Simulation summary

We ran r²SCAN+rVV10 on LiNbO3-type ZnGeO3 in R3c and found that its theoretical maximum gap around the Fermi energy is 2.430 eV and its theoretical energy gap between occupied and unoccupied states is 2.430 eV.
We ran mBEEF on a neutral Se antisite on the S site (next to 3 Zr) in HfZr2S4Se2 in P-3m1, No. 164 (36-atom simulation cell) and found that its theoretical maximum gap around the Fermi energy is 0.902 eV and its theoretical energy gap between occupied and unoccupied states is 0.902 eV.
We ran HSE06 on a neutral Te antisite on the Cd site (site 2 of 4) in Cd4Zn4Se7Te in Pm, No. 6 (32-atom simulation cell) and found that its theoretical maximum gap around the Fermi energy is 0.846 eV and its theoretical energy gap between occupied and unoccupied states is 0.846 eV.
When Re substituting for Mn in RbMnO4 in Pnma (1 in 4) is calculated with DSH, the theoretical maximum gap around the Fermi energy is 6.288 eV and the theoretical energy gap between occupied and unoccupied states is 6.288 eV.
When O replacing N (site 2 of 3) in Mg3CrN4 in Pmn21, No. 31 (sublattice concentration 1/16) is calculated with HISS, the theoretical maximum gap around the Fermi energy is 2.820 eV, the theoretical energy gap between occupied and unoccupied states is 2.820 eV, the total spin magnetic moment of the cell is 1 μ_B and the max. atomic spin moment m_s is 0.900 μ_B.
When Rh substituting for Ge in HfGeO4 in C2/c (1 in 4) is calculated with GW (G0W0@r²SCAN) (remark: doubtful), the theoretical maximum gap around the Fermi energy is 1.724 eV.
When Hf replacing Sr in alpha-strontium metatantalate (sublattice concentration 1/4) is calculated with HSE06, the theoretical maximum gap around the Fermi energy is 4.580 eV, the theoretical energy gap between occupied and unoccupied states is 0.156 eV, the total spin magnetic moment of the cell is 0.000 μ_B and the max. atomic spin moment m_s is 0.148 μ_B. Measurements on undoped SrTa2O6 (orthorhombic, Pnma) find a band gap of 4.4 eV.
We ran r²SCAN+rVV10 on Ca substituting for In (site 1 of 2) in γ-InSe in R3m (1 in 14) and found that its theoretical maximum gap around the Fermi energy is 0.681 eV and its theoretical energy gap between occupied and unoccupied states is 0.000 eV. In experiments on undoped InSe (γ, R3m), the band gap is 1.29 eV.
When Co replacing Cu in stannite CCdTS (sublattice concentration 1/8) is calculated with HSE06 (remark: doubtful: the moment doesn't fit the electron count, so bands are partly filled on this k-mesh), the theoretical maximum gap around the Fermi energy is 0.987 eV, the theoretical energy gap between occupied and unoccupied states is 0.000 eV, the total spin magnetic moment of the cell is 2.75 μ_B and the max. atomic spin moment m_s is 2.457 μ_B. In the lab, undoped Cu2CdSnS4 (tetragonal, I-42m) shows a band gap of 1.39 eV.
We ran r²SCANh on a neutral missing Sc atom (site 1 of 2) in Y4Sc3InN8 in P2/m, No. 10 (32-atom simulation cell) and found that its theoretical maximum gap around the Fermi energy is 0.848 eV, its theoretical energy gap between occupied and unoccupied states is 0.000 eV, its total spin magnetic moment of the cell is 3 μ_B and its max. atomic spin moment m_s is 0.417 μ_B.
When GeS in R3m is calculated with AM05, the theoretical maximum gap around the Fermi energy is 0.228 eV and the theoretical energy gap between occupied and unoccupied states is 0.228 eV. Experimentally, GeS (Pnma) has a band gap of 1.59 eV (single crystal, room-temperature absorption).
We ran TASK on TlInBr3 in R3, No. 146 and found that its theoretical maximum gap around the Fermi energy is 2.138 eV and its theoretical energy gap between occupied and unoccupied states is 2.138 eV.
We ran HSE06 on Rb substituting for K in KNbO3 in Amm2 (1 in 6) and found that its theoretical maximum gap around the Fermi energy is 3.477 eV and its theoretical energy gap between occupied and unoccupied states is 3.477 eV.
We ran HSE12s on Sn replacing Sb in Ra2MgSb2 in Ibam, No. 72 (sublattice concentration 1/12) and found that its theoretical maximum gap around the Fermi energy is 0.420 eV, its theoretical energy gap between occupied and unoccupied states is 0.420 eV, its total spin magnetic moment of the cell is 1 μ_B and its max. atomic spin moment m_s is 0.281 μ_B.
When a neutral missing Br atom in Fr2LaAgBr6 in Fm-3m, No. 225 (40-atom simulation cell) is calculated with HISS, the theoretical maximum gap around the Fermi energy is 2.074 eV, the theoretical energy gap between occupied and unoccupied states is 1.523 eV, the total spin magnetic moment of the cell is 1 μ_B and the max. atomic spin moment m_s is 0.336 μ_B.
When Pt substituting for Pb in β-PbO2 in P42/mnm (1 in 8) is calculated with HISS (remark: doubtful: the cell isn't fully relaxed), the theoretical maximum gap around the Fermi energy is 1.456 eV and the theoretical energy gap between occupied and unoccupied states is 1.456 eV. In experiments on undoped PbO2 (β, P42/mnm), the optical gap is 1.7 eV.